Calculated properties

With RPBE, we obtain for LiGaAsCl (space group I212121) a V/N of 25.2 Å³/atom.
With MS2, we obtain for caesium chloride (space group F-43m, cubic) a V/N of 58.3 Å³/atom. Experiment gives CsCl (Pm-3m) a volume of 34.84 Å³/atom (diffraction).
Calculations on Zr2Zn (space group I4/mmm, tetragonal) with PBE (remark: doubtful) yield a V/N of 20.5 Å³/atom.
With PET-OMat-S (machine-learned potential), we obtain for ordered In0.25Ga0.25Al0.5N (space group P-42m, tetragonal) a V/N of 12.1 Å³/atom.
With PBE, we obtain for BiFe2SbO6 (space group Cm, monoclinic) (biaxial ε∥ = +2%, (100) plane) a V/N of 14.9 Å³/atom.
Calculations on AlBNAs (space group R3m) (-2.25% biaxial strain in the (0001) plane) with PBEsol yield a V/N of 11.9 Å³/atom.
With PBE, we obtain for barium titanium oxide (space group Amm2, orthorhombic) a V/N of 13.6 Å³/atom. As measured, BaTiO3 (Amm2) has a volume of 12.87 Å³/atom (diffraction).
With LDA, we obtain for WC-type tantalum monoarsenide a V/N of 16.7 Å³/atom.